First-principles data

## CdSr$_{2}$MnO$_{5}$ [Immm]
r2SCAN meta-GGA results
remark: not the ground state
electron effective mass m*: 0.42 m_0

## eta-manganese(II) nitride, spins ferromagnetic
OFR2 results
mean density of states in a window of roughly ±0.4 eV centred on E$_{F}$: 0.624 states/eV per atom
spin polarization around the Fermi energy: 0.18 %
maximum atom-resolved spin moment: 3.174 μB
lab value: Mn3N2 (I4/mmm): ordered moment 3.4 μB (for Mn, 11 K, neutron powder diffraction)